Simulation summary

Crystal, Space group, System, Method, Remark, Result, expt.
ordered PbTe0.75Se0.25, "R3m, no. 160", start: r²SCAN, G₀W₀@r2SCAN, -, "smallest direct quasiparticle gap from G0W0 on top of r2SCAN 0.75 eV; ΔEg (direct minus fundamental, G0W0 from r²SCAN) 0.00 eV", -
BH3, "P63/m, no. 176", -, r2SCAN+rVV10, -, ΔHf 0.21 eV atom⁻¹, -
Sr2PbFeO6, "P21/c, no. 14", -, r2SCAN+rVV10, -, V/N 13.0 Å³/atom, -
Fe5Ti3O12, "P1, no. 1", -, r2SCAN, -, V/N 10.2 Å³/atom, -
LuBeSn, "P63/mmc, no. 194", -, r2SCAN, -, bulk modulus K 83 GPa, -
BaLu2F8, C2, -, PBE0, -, magnetic moment 0.00 μB per atom, -
TiVO4, P21, -, r2SCAN+U, the magnetic order is undecided, maximum local magnetic moment 0.82 Bohr magnetons; saturation magnetisation μ_0M_s 0.21 T; FM stabilisation energy against the most favourable competing order 1 meV per magnetic atom, -
YBiSe3, "P2/m, no. 10", -, PBE, -, volumetric mass density 5.58 g/cc; energy relative to the most stable decomposition products 37 meV atom⁻¹; cohesive energy (E_coh) 4.03 eV atom⁻¹, -
NaCuTiF7, "C2/c, no. 15", -, "a learned potential, which relaxed it where DFT didn't", -, volume V from ML-potential-only geometry optimization 14.75 Å³/atom; formation energy ΔEf predicted by a machine-learned interatomic potential (MLIP) for its own relaxed structure -2.909 eV atom⁻¹; energy above hull (E_hull) from relaxation with only a machine learning interatomic potential 42 meV atom⁻¹, -
orthorhombic GeS, "Pnma, no. 62", -, rev-vdW-DF2, -, volumetric mass density 4.23 g/cc; energy relative to the most stable decomposition products 10 meV atom⁻¹, density 4.24 g/cm³ (orthorhombic)
AgPdF4, C2/m, -, r2SCAN, -, ΔHf -1.40 eV atom⁻¹, -
NaRuWO6, "P21, no. 4", -, r2SCAN+U, -, maximum local magnetic moment 1.13 Bohr magnetons; saturation magnetisation μ_0M_s 0.00 T; FM stabilisation energy against the most favourable competing order -165.6 meV per magnetic atom, -
C14 TiCr2, P63/mmc, -, r2SCAN, -, shear modulus 74 GPa; Young's modulus of elasticity 198 GPa, -
Cs4TcAg3P4, P-43m, -, r2SCAN, -, maximum local magnetic moment 1.19 Bohr magnetons; saturation magnetisation μ_0M_s 0.00 T; FM stabilisation energy against the most favourable competing order -41.7 meV per magnetic atom, -
Na2BeB2O5, C2/c, -, r2SCAN, -, V/N 10.3 Å³/atom, "volume 10.51 Å³/atom (293 K, diffraction)"
AuTe2I, "Pmma, no. 51", -, r2SCAN, -, calculated E_gap 0.00 eV, -